DFT results

| Crystal | Symmetry | Functional | Cell volume per atom [Å3/atom] | experiment |
|---|---|---|---|---|
| orthorhombic lithium aluminum selenide | Pmc2_1, #26 | HSEsol | 23 | - |
| rhombohedral CuY2NaSe4 | R3m, #160 | DFT (r2SCAN) | 24 | - |
| cubic Mn3LiC | Pm-3m, #221 | DFT (r2SCAN) | 13 | - |
| tetragonal Be2Co2Gd | I4/mmm, #139 | DFT (r2SCAN) | 14 | - |
| orthorhombic NiOHF | Pmn2_1, #31 | r2SCAN+U | 9 | - |
| cubic RbRuC3N3 | Fm-3m, #225 | r2SCAN+rVV10 | 17 | - |
| SmZn3N3 | R3m | DFT (r2SCAN) | 13 | - |
| monoclinic ZrSe2S | P2_1/m, #11 | r2SCAN+rVV10 | 23 | - |
| BPO4 | P61 | DFT (r2SCAN) | 11 | BPO4 (P3121): volume 9.48 Å³/atom (diffraction) |
| rhombohedral Fe4Rb2O9 | R-3m, #166 | DFT (r2SCAN) | 16 | - |
| K2MnPt3Se6 | R-3m | r2SCAN+rVV10 | 25 | - |
| orthorhombic AuCu | Imma, #74 | DFT-PBE | 15 | volume 14.44 Å³/atom (diffraction) |
| orthorhombic AuNa2As | Cmcm, #63 | DFT (r2SCAN) | 22 | - |
| SrNiPd4Ge3 | Cmcm | DFT (r2SCAN) | 18 | - |
| perovskite potassium iron(II) fluoride | - | DFT (r2SCAN) | 14 | volume 13.98 Å³/atom (diffraction) |
| monoclinic WMnCuO6 | P2_1, #4 | DFT (r2SCAN) | 10 | - |
| monoclinic Pd3KBr7 | P2, #3 | r2SCAN+rVV10 | 29 | - |
| FeCo2NiAl2 | P-3m1 | DFT (r2SCAN) | 12 | - |
| CrB-type strontium monogermanide | - | DFT (r2SCAN) | 29 | volume 28.46 Å³/atom (diffraction) |
| triclinic Mn6KO12 | P-1, #2 | r2SCAN+U | 15 | - |
| orthorhombic Sn2PtO6 | Pnnm, #58 | DFT (r2SCAN) | 13 | - |
| AgFeF3 | Cmcm | r2SCAN+U | 13 | - |
| tetragonal Ta2TlO4F3 | I4/mcm, #140 | r2SCAN+rVV10 | 15 | - |
| rhombohedral LaBa2SbO6 | R-3, #148 | DFT (r2SCAN) | 16 | - |
| orthorhombic potassium stannate | Cmcm, #63 | DFT (r2SCAN) | 18 | K2SnO3 (Pnma): volume 17.66 Å³/atom (diffraction) |
| trigonal TiFe2O6 | P3, #143 | DFT (r2SCAN) | 10 | - |
| AgFeBr4 | P-42c | r2SCAN+U+rVV10 | 31 | - |
| orthorhombic IrEuSb | Pnma, #62 | DFT (r2SCAN) | 22 | - |
| tetragonal CuPtPd2 | P4_2/mmc, #131 | DFT (r2SCAN) | 14 | - |
| ScGa4 | Imma | DFT (r2SCAN) | 17 | - |
| tetragonal Os2SrP2 | I4/mmm, #139 | r2SCAN+rVV10 | 18 | - |
| MoOsIr | P2/m | DFT (r2SCAN) | 14 | - |